Calculated properties

Calculations on a (010) film of Y2PtGa2 (about 8 Å thick (on the ordered crystal's own axes), with Pb for the outermost Ga) with HISS yield a work function φ of 3.93 eV.
Calculations on a (101) film of VCr4Al (about 8 Å thick) with DFT (r2SCAN) (remark: doubtful) yield a work function φ of 4.05 eV.
With DFT (PBEsol), we obtain for a (100) slab of tetragonal YSc2ZrSb2 (space group I4mm) (d_slab = 4.2 Å) a work function φ of 3.43 eV.
With DFT (PBEsol), we obtain for the (110) surface of NbW3 (space group Fm-3m) (9.0 Å film) a work function φ of 4.74 eV.
Calculations on a (110) slab of tetragonal AgCu2Al (space group P4mm) (d_slab = 4.3 Å) with hybrid DFT (HSE06) yield a work function φ of 4.51 eV.
Calculations on a thin (10-10)-oriented layer of Pd4Cu3Ga2 (thickness t ≈ 7 Å (ordered-cell indices), Ag substitution at the outermost Cu sites) with DFT (r2SCAN) yield a work function φ of 4.42 eV.
Calculations on a 2D sheet of 4Hb-tantalum disulphide (space group P63/mmc) (3 layers thick) with rMS-RPBEl yield a work function φ of 4.97 eV. Experimentally, TaS2 (P-3m1) has a work function of 5.2 eV.
Calculations on a (100) slab of tetragonal Ir8Cu (space group I4/mmm) (d_slab = 8.1 Å) with DFT (PBEsol) yield a work function φ of 5.05 eV.